Task: estimate the PBEsol result for ordered GeHf0.5Zr0.5O3 (P4/mmm, #123).
Answer: density ρ 6.284 g/cm^3, nearest-neighbor distance averaged over all atoms 2.200 Å, lattice parameter a 5.759 Å, cell length c 4.072 Å and average distance from the Ge site to its 12 nearest neighbors 2.879 Å

Task: estimate the PBEsol result for cubic O3PbZr.
Answer: density ρ 8.144 g/cm^3 and lattice parameter a 4.134 Å
Experimentally, O3PbZr (Pm-3m) has a density of 7.9826 g/cm³ (cubic perovskite, 520 K, X-ray density from lattice constant) and a = 4.15 Å (cubic, 573 K).

Task: estimate the PBE result for berlinite-type GaO4P.
Answer: density ρ 3.369 g/cm^3, nearest-neighbor distance averaged over all atoms 1.599 Å, lattice parameter a 4.999 Å, cell length c 11.25 Å and average distance from the P site to its 4 nearest neighbors 1.550 Å
Experiment gives it a density of 3.54 g/cm³ (trigonal (quartz form), X-ray density) and a = 4.92 Å (powder, X-ray diffraction).

Q: What does PBEsol give for CuF4Sc (R-3m, #166)?
A: The density ρ is 4.422 g/cm^3, the nearest-neighbor distance averaged over all atoms is 2.119 Å, the lattice parameter a is 3.667 Å, the cell length c is 17.85 Å and the average distance from the Sc site to its 8 nearest neighbors is 2.133 Å.

Q: What does PBE give for Co2NiSi2Ti (Pmn2_1, #31)?
A: The density ρ is 6.386 g/cm^3, the nearest-neighbor distance averaged over all atoms is 2.337 Å, the lattice parameter a is 3.643 Å, the b is 5.851 Å, the cell length c is 6.847 Å and the average distance from the Ti site to its 12 nearest neighbors is 2.687 Å.

Q: What does PBE give for O4TiW (P2_1/c, #14)?
A: The density ρ is 7.336 g/cm^3, the nearest-neighbor distance averaged over all atoms is 1.990 Å, the lattice parameter a is 5.616 Å, the b is 4.799 Å, the cell length c is 5.631 Å and the lattice parameter β (conventional cell) is 118.1 °.

Task: estimate the r2SCAN result for Ag3Li (P6_3/mmc, #194).
Answer: density ρ 8.276 g/cm^3, nearest-neighbor distance averaged over all atoms 2.840 Å, lattice parameter a 5.719 Å, cell length c 4.682 Å and average distance from the Ag site to its 12 nearest neighbors 2.864 Å

Q: What does r2SCAN give for Sb2Ta (C2/m, #12)?
A: The density ρ is 10.31 g/cm^3, the nearest-neighbor distance averaged over all atoms is 2.860 Å, the lattice parameter a is 10.28 Å, the b is 3.691 Å, the cell length c is 8.359 Å and the lattice parameter β (conventional cell) is 120.5 °.
Experimentally, it has a = 10.225, b = 3.646, c = 8.295 Å (monoclinic, powder XRD, on the paper's own axes).

Q: What does PBEsol give for cubic GeSe?
A: The density ρ is 5.852 g/cm^3, the nearest-neighbor distance averaged over all atoms is 2.781 Å, the lattice parameter a is 5.562 Å and the average distance from the Se site to its 6 nearest neighbors is 2.781 Å.
When GeSe (Fm-3m) is measured, a = 5.73 Å (high-temperature cubic B1). When GeSe (orthorhombic, Pnma) is measured, the density is 5.52 g/cm³.

Task: estimate the PBE result for ordered ZnSe0.4Te0.6 (R3m, #160).
Answer: density ρ 5.309 g/cm^3, nearest-neighbor distance averaged over all atoms 2.560 Å, lattice parameter a 4.253 Å, cell length c 51.96 Å and average distance from the Zn site to its 4 nearest neighbors 2.604 Å

Task: estimate the PBE result for HfSiO4 (C2).
Answer: density ρ 3.685 g/cm^3, nearest-neighbor distance averaged over all atoms 1.755 Å, lattice parameter a 9.238 Å, b 5.366 Å, cell length c 9.842 Å and lattice parameter β (conventional cell) 91.72 °
Experimentally, HfSiO4 (hafnon (zircon type), I41/amd) has a density of 6.97 g/cm³.

Task: estimate the PBE result for Si6Ta2Zr (C222, #21).
Answer: density ρ 7.516 g/cm^3, nearest-neighbor distance averaged over all atoms 2.607 Å, lattice parameter a 4.887 Å, b 8.394 Å, cell length c 6.695 Å and average distance from the Zr site to its 10 nearest neighbors 2.758 Å

Task: estimate the PBE+D3(BJ) result for As2I2ScV (Cm, #8).
Answer: density ρ 5.071 g/cm^3, nearest-neighbor distance averaged over all atoms 2.609 Å, lattice parameter a 14.08 Å, b 3.763 Å, cell length c 6.570 Å and lattice parameter β (conventional cell) 110.0 °

Q: What does PBEsol give for CaO6PbTi2 (P4mm, #99)?
A: The density ρ is 6.044 g/cm^3, the nearest-neighbor distance averaged over all atoms is 1.992 Å, the lattice parameter a is 5.448 Å, the cell length c is 4.063 Å and the average distance from the Ca site to its 12 nearest neighbors is 2.793 Å.

Q: What does rev-vdW-DF2 give for Sc2Ge2S5 (P-3m1)?
A: The density ρ is 3.531 g/cm^3, the nearest-neighbor distance averaged over all atoms is 2.598 Å, the lattice parameter a is 3.762 Å, the cell length c is 15.18 Å and the mean distance between the S site and its first-shell neighbors is 2.655 Å.

Q: What does r2SCAN give for ordered KTa0.5Nb0.5O3 (C2, #5)?
A: The density ρ is 4.695 g/cm^3, the nearest-neighbor distance averaged over all atoms is 2.101 Å, the lattice parameter a is 5.278 Å, the b is 9.686 Å, the cell length c is 6.302 Å and the lattice parameter β (conventional cell) is 100.3 °.